Computed values

crystal, space group, case, functional, remark, theoretical bandgap energy [eV], experimental value
monoclinic TiZr2S2Se4, C2/m, -, rVV10, -, 0.15, -
tetragonal HfW2VC4, I4/mmm, -, HSE06, -, 0.00, -
rhombohedral Ag3AuTeSe, R3, "+1.6% biaxial strain in the (0001) plane, other dimensions held", revTPSS, -, 0.36, -
tetragonal V3Ta2NbC6, P4mm, -, HSE06, -, 0.00, -
Ba2LaNbO6, C2/m, "+2% uniaxial strain along [010], other dimensions held", r2SCAN, -, 3.55, -
CaTe, F-43m, at 1.5 GPa, QSGW, -, 5.15, CaTe (Fm-3m) at ambient pressure: optical gap 4.1 eV
RhAg4, I4/m, "+2.4% uniaxial strain along [001], other dimensions held", HSE06, -, 0.00, -
tetragonal ordered Sc0.25Ga0.25Al0.5N, P-42m, +0.5% biaxial strain in the (001) plane, LDA, -, 2.96, -
orthorhombic CuNCO, Cmcm, -, LDA+U, -, 1.88, -
kawazulite (Bi2Te2Se), -, -, HLE17, -, 0.74, "band gap 0.3 eV (kawazulite, rhombohedral tetradymite-type, single crystal, 295 K, infrared reflectance with Kramers-Kronig analysis)"
Ga2Si2O7, Fd-3m, -, HSE06, -, 3.47, -
triclinic ordered RuAl0.75In2.25, P1, +2.4% biaxial strain in the (001) plane, BEEF-vdW, doubtful: the gap is so narrow that the bands may be crossed or inverted, 0.03, -
tetragonal BaAgGaSn2, I-4m2, -, HSE06, -, 0.00, -
rhombohedral CsLiS, R-3m, -, HSE06, -, 1.88, -
CaHOBr, P63mc, -, HSE06, -, 5.68, -
monoclinic Y4AsP2Se, P2/m, -0.75% biaxial strain in the (001) plane, r2SCAN, -, 0.00, -
monoclinic Ca4AgAs, P2/m, -, SOGGA, -, 0.00, -
ScRhAu2, P4/mmm, -, r2SCAN, -, 0.00, -
monoclinic K3LuBr6, C2/m, -, HSE06, -, 5.53, -
orthorhombic K2PdSe2, Cmc21, on the lattice of K2PdS2, DD-RSH-CAM, -, 2.77, -
rhombohedral Sc3C, R-3c, -, r2SCAN, -, 0.00, -
tetragonal ordered Cs0.5K1.5Se, P-4m2, -, PBEsol, -, 1.76, -
hexagonal ordered RbZnAs0.5Sb0.5, P-6m2, -, mBJ, -, 0.60, -
trigonal ordered Ga0.875Al0.125Se, P3m1, -, GW (G0W0 from HSE06), -, 2.15, -